Simulation summary

Task: estimate the PET-OMAD-S (machine-learned potential) result for B3Nb3N8 [No. 174].
Answer: mean atomic volume 11 Å³ per atom

Q: What does DFT (PBEsol) give for Nb4As3P [No. 1] (P1 configuration, 38% heteroatomic pairs)?
A: The mean atomic volume is 17 Å³ per atom.

As measured, SnAg2Li (Fm-3m) has a volume of 17.90 Å³/atom (293 K, diffraction).
Q: What does r2SCAN meta-GGA give for Heusler SnAg2Li?
A: The mean atomic volume is 18 Å³ per atom.

Q: What does DFT (PBEsol) give for TaLa2SbO8 [No. 8]?
A: The mean atomic volume is 14 Å³ per atom.

Task: estimate the DFT (PBEsol) result for TiBaO2S [No. 25].
Answer: mean atomic volume 17 Å³ per atom

Task: estimate the PET-MAD-S 1.6+D3(BJ) (machine-learned potential) result for Sb4S3Se3 [No. 6] (uniaxial strain ∥ [010]: +1%).
Answer: mean atomic volume 26 Å³ per atom

Task: estimate the rev-vdW-DF2 result for Sn3Si3C4Ge2 [No. 156].
Answer: mean atomic volume 17 Å³ per atom

Experiment gives Fe3Si (Fm-3m) a volume of 11.24 Å³/atom (diffraction).
Q: What does DFT (PBE) give for Fe3Si [Fm-3m]?
A: The mean atomic volume is 11 Å³ per atom.